{"formula": "WMoO6", "sg": "Pmm2", "xc": "HSE06@PBE", "calculated energy band gap [eV]": 1.8}
{"formula": "WMoS4", "sg": "P-6m2", "case": "-3% biaxial strain in the (0001) plane", "xc": "PET-OMat-S+D3(BJ) (machine-learned potential)", "atomic volume [Å³/atom]": 17}
{"formula": "Hg2Ta2O7", "sg": "Fd-3m", "xc": "MACE-MPA-0 (machine-learned potential)", "remark": "without LO-TO splitting", "highest optical phonon frequency at Γ [cm^-1]": 849}
{"formula": "cubic Cd1 Sr1", "sg": "Pm-3m", "xc": "PBE", "atomic volume [Å³/atom]": 33, "measured": "volume 32.07 Å³/atom (diffraction)"}
{"formula": "In5GaP6", "sg": "P-4m2", "xc": "LDA", "remark": "doubtful: it includes the strain energy of another functional's geometry", "ΔH_f [eV/atom]": -0.2}
{"formula": "orthorhombic Al1 As1 Ga2 P2", "sg": "Imm2", "xc": "GFN1-xTB (tight binding)", "remark": "without LO-TO splitting", "highest optical phonon frequency at Γ [cm^-1]": 393}
{"formula": "orthorhombic Au1 Co1 Si2", "sg": "Pmn2_1", "xc": "MACE-MPA-0 (machine-learned potential)", "ΔH_f [eV/atom]": -0.1}
{"formula": "tetragonal Co1 Fe1 Ni1", "sg": "I4mm", "case": "at 8 GPa", "xc": "PBE", "DOS at the Fermi level [states/eV per atom]": 1.227, "Fermi velocity averaged over the Fermi surface [10⁵ m/s]": 2.477, "spin polarization around the Fermi energy [%]": -70.08, "maximum atom-resolved spin moment [μB]": 2.524}
{"formula": "V8CN", "sg": "P4/mmm", "xc": "MACE-MPA-0 (machine-learned potential)", "remark": "without LO-TO splitting", "highest optical phonon frequency at Γ [cm^-1]": 647}
{"formula": "orthorhombic F1 Na2 Se2 Y1", "sg": "Cmmm", "xc": "r2SCAN", "ΔH_f [eV/atom]": -2.2}
{"formula": "orthorhombic Al1 O3 Y1", "sg": "Imma", "case": "-1% biaxial strain parallel to (001)", "xc": "MACE-MPA-0 (machine-learned potential)", "atomic volume [Å³/atom]": 10, "measured": "unstrained Al1 O3 Y1 (P63/mmc): volume 12.34 Å³/atom (diffraction)"}
{"formula": "rock-salt CaS", "xc": "GW (G₀W₀@PBE)", "calculated minimum direct band gap [eV]": 5.031, "measured": "smallest direct gap 5.34 eV (NaCl structure, 2 K, at X)"}